* Sn2Ge3 (space group C2/m): PBEsol formation enthalpy 0.04 eV per atom
* BaMnPF (space group P4/nmm): MACE-MPA-0 (machine-learned potential) (remark: doubtful: it relaxed to a cell whose proportions differ from the given one's by over 8%) V/N 19.6 A^3/atom; vs observed: volume 20.75 Å³/atom (293 K, diffraction)
* IrRu3 (space group P63/mmc): RPA@r²SCAN formation enthalpy -0.08 eV per atom
* CoPtNi2N (space group P4/mmm): M06-SX (remark: not the ground state; doubtful) theoretical bandgap 0.00 eV
* In5PBi2Sb2 (space group R3m), constrained to the Ga5PBi2Sb2 lattice: MACE-MPA-0 (machine-learned potential) (remark: without LO-TO splitting) maximum zone-center phonon frequency (no LO-TO splitting) 344 cm-1
* InYO2 (space group P63/mmc): SevenNet-0 (machine-learned potential) (remark: doubtful: it relaxed to a cell whose proportions differ from the given one's by over 8%) V/N 17.2 A^3/atom
* TaV2Mo5 (space group I4/mmm): r2SCAN formation enthalpy -0.12 eV per atom
* PbBrI (space group P21/m), (100) biaxial strain, ε = -2%: rVV10 frequency of the lowest Γ-point optical mode (negative values denote imaginary frequencies) 19.60 cm-1
* HfFe5 (space group F-43m), under uniaxial strain of +1.2% in the [110] direction: PET-OMat-S (machine-learned potential) (remark: without LO-TO splitting) maximum zone-center phonon frequency (no LO-TO splitting) 385 cm-1
* SnGe2S6 (space group C2/c): PBEsol G_H 12.16 GPa, E_Hill 30.22 GPa, ν (Hill average) 0.243, longitudinal acoustic velocity (polycrystalline average) 3.215 km s⁻¹, speed of sound (shear waves, polycrystal) 1.873 km s⁻¹
* Ru3WO8 (space group Immm): SevenNet-l3i5 (machine-learned potential) bulk modulus B_0 255 GPa
* TiW2N3 (space group R32): OFR2 DOS within ~0.4 eV of E_F 0.332 states/eV per atom
* RbCu3S2 (space group C2/m): PET-OMat-S (machine-learned potential) formation enthalpy -0.46 eV per atom
* Sc4BiSb3S4 (space group I4mm): r2SCAN (remark: without LO-TO splitting) maximum zone-center phonon frequency (no LO-TO splitting) 298 cm-1
* Ba2La4SO7 (space group R3m), +4.5% biaxial strain in (0001), no Poisson relaxation: r²SCAN+SOC energy difference ΔE with respect to the unstrained lattice 46.55 meV/atom, mean in-plane stress σ_∥ (positive = tensile) 6.877 GPa
* InGeBiS (space group P3m1): r²SCAN+D3(BJ) conduction-band effective mass 0.32 m0
* A15 Nb3Rh: PBEsol V/N 16.6 A^3/atom; vs observed: volume 16.73 Å³/atom (diffraction)
* NaRbK2OI2 (space group I4mm): HSE06 theoretical bandgap 2.48 eV
* MgAgAl (space group Imma): HISS DOS within ~0.4 eV of E_F 0.213 states/eV per atom, ω_max(Γ) of the simulation cell 402.9 cm-1
* Cu2MnZrSe4 (space group Fmm2): PBEsol V/N 22.7 A^3/atom
* GaVO4 (space group Fd-3m): PBEsol static dielectric constant κ 11.8
* TiW2Ru5Al2 (space group P4/mmm): PBEsol frequency of the lowest Γ-point optical mode (negative values denote imaginary frequencies) 61.37 cm-1
* ZrTa3B4 (space group Pmm2): PBEsol DOS within ~0.2 eV of E_F 0.226 states/eV per atom, G_H 201.0 GPa, E_Hill 482.0 GPa, ν (Hill average) 0.199, longitudinal acoustic velocity (polycrystalline average) 6.636 km s⁻¹, speed of sound (shear waves, polycrystal) 4.069 km s⁻¹
* TaNiCu2 (space group P4/mmm): HSE06 frequency of the lowest Γ-point optical mode (negative values denote imaginary frequencies) 133.1 cm-1